DFT results

[PBEsol] CoCu3 (Pm-3m), (111) surface, 6.1 Å film: work function Φ = 4.9 eV
[PBE] TaNbMo2Se8, sheet: work function Φ = 5.4 eV
[SevenNet-l3i5 (machine-learned potential)] GeSiN2O (Cc, #9): volume per atom = 13 Å³ per atom
[r2SCAN] stishovite (silica) (P4_2/mnm, #136): formation enthalpy = -2.9 eV atom⁻¹ [experimental value: formation enthalpy = -874.4 kJ/mol (stishovite, 298 K)]
[AM05] Ir7Sc4Si6 (Im-3m, #229), titanium substitutional on scandium, sublattice concentration 1/8: density of states within about 0.4 eV of the Fermi energy = 0.441 states/eV per atom
[PET-OMat-S (machine-learned potential)] PbPdSr4 (Pmn2_1, #31), (100) facet, thickness t = 10.7 Å: γ_surf = 0.3 J m-2
[revPBE] Ga4AsN3 (P-43m, #215): calculated band gap E_g = 0.0 eV
[HSE06@PBE] BiSeCl (Pnma), (001) surface, 11.2 Å film: calculated band gap E_g = 2.4 eV
[PBE] zinc blende Si0.5Ge0.5, (110) facet, 4.0-Å-thick slab passivated with hydrogen: ionization energy = 5.0 eV
[MACE-MPA-0 (machine-learned potential)] ordered AlP0.5As0.5 (R3m, #160), (11-20) facet, thickness t = 11.9 Å: γ_surf = 0.7 J m-2
[LDA (VWN)] BaSnGe2 (Cmcm): density of states within about 0.4 eV of the Fermi energy = 0.356 states/eV per atom
[r2SCAN] Pt2SnS2Te2Se2, isolated sheet: ionization energy = 5.8 eV
[AM05] TiHfGe2Si2 (F222, #22), (110) facet, thickness t = 4.4 Å (remark: doubtful: it includes the strain energy of another functional's geometry): γ_surf = 1.4 J m-2
[PBEsol] In2GaSb3 (I-4m2), (100) surface, 4.5 Å film: ionization energy = 4.8 eV
[PBEsol] CaC2-II (C2/c): volume per atom = 16 Å³ per atom [experimental value: CaC2 (P-1): volume = 16.32 Å³/atom (diffraction)]
[HSE06@PBE] Sn3SSe5 (Cm, #8): calculated minimum direct band gap = 1.318 eV [experimental value: Sn3SSe5 (alloy, P-3m1): optical gap = 1.41 eV (300 K, piezoreflectance)]
[PBE] AlTlPAs (Pm, #6), (010) facet, thickness t = 6.2 Å: EA = 4.5 eV
[PBEsol] ordered Sn0.25Si0.25Ge0.5 (P-4m2, #115): mass density = 4.926 g/cc, average nearest-neighbor distance ⟨d_NN⟩ = 2.480 Å, mean interatomic distance between silicon and its 4 nearest neighbouring atoms = 2.439 Å, mean interatomic distance between tin and its 4 nearest neighbouring atoms = 2.605 Å
[PBEsol+D3(BJ)] AlNaSi2O6 jadeite, neutral aluminum vacancy, 40-atom supercell: total spin moment per cell = 3 Bohr magnetons, largest local spin magnetic moment μ_spin = 0.522 Bohr magnetons
[PBE+D3(BJ)] WNbS4 (P-6m2, #187), tantalum substitutional on niobium, sublattice concentration 1/4: density of states within about 0.4 eV of the Fermi energy = 0.350 states/eV per atom
[PBE+D3(BJ)] SnSiGe8C2 (Cm, #8) (remark: doubtful: it includes the strain energy of another functional's geometry): E_mix (ref. SnGe4C and SiGe4C, both Cm) = -58.31 meV atom⁻¹
[vdW-DF-cx] ordered Zr0.5Ti0.5O2 (Pmmm, #47): calculated band gap E_g = 1.9 eV [experimental value: Zr0.5Ti0.5O2 (alloy, Pbcn): band gap = 3.65 eV (diffuse reflectance at room temperature)]
[r2SCAN] AlGaAsSb (R3m, #160), (11-20) facet, thickness t = 6.3 Å (remark: doubtful: the gap is so narrow that the bands may be crossed or inverted): calculated minimum direct band gap = 0.306 eV
[PBEsol] rock salt hafnium nitride, carbon substitutional on nitrogen, sublattice concentration 1/16: cell parameter a = 4.504 Å, average bond length at the dopant site (6 nearest neighbors) = 2.237 Å, volume change per atom = 0.484 %